DFT results

According to AFQMC, cubic KBaAs (F-43m) has an atomic volume of 39 A^3/atom. At the PBEsol level, tetragonal Ti3In (I4/mmm) shows an atomic volume of 17 A^3/atom. At the PBEsol level, cubic PdCuAl2 (Fm-3m) shows a room-temperature resistivity of 8 μΩ·cm. At the SOGGA level, orthorhombic RbMgAuS2 (Cmme) shows a CBM effective mass of 0.37 m₀. At the optB88-vdW level, tetragonal KCuC2 (P42/mmc) (remark: without LO-TO splitting) shows a top zone-centre optical mode of 1970 cm⁻¹. Experiment gives it a highest zone-centre phonon of 1959 cm⁻¹ (powder, Raman). At the HSE06 level, hcp nickel (remark: doubtful: the run may have ended in a false, metastable or unconverged electronic or spin state; without LO-TO splitting) shows a top zone-centre optical mode of 265 cm⁻¹. According to r2SCAN+SOC, ScCo3B (Pm-3m) has an electronic density of states near the Fermi level (within about 0.2 eV) of 0.434 states/eV per atom, a largest local spin magnetic moment μ_spin of 0.531 μ_B and a largest single-atom μ_orb (magnitude) of 0.028 μ_B. According to GLLB-SC, trigonal MgCd2S3 (P3m1) (+3.6% (0001) biaxial strain, out-of-plane dimension fixed) has a hole effective mass (harmonic mean over directions) of 0.506 m₀. At the HSEsol level, orthorhombic WGe5C6 (C222) (pressure: 12 GPa) shows a computed VBM–CBM gap of 0.0 eV. At the LDA level, L10 MnRh (P4/mmm) shows an atomic volume of 13 A^3/atom. Experimentally, MnRh (P4/mmm) has a volume of 13.75 Å³/atom (diffraction). According to optB86b-vdW, tetragonal Sr2Ir2GaGe (P4mm) has a heat of formation of -0.6 eV atom⁻¹. According to r2SCAN-L, tetragonal Hf2MoIn (P4/mmm) (pressure: 2 GPa) has an electronic density of states near the Fermi level (within about 0.2 eV) of 0.538 states/eV per atom and an average electron speed at the Fermi level of 4.253 10⁵ m/s.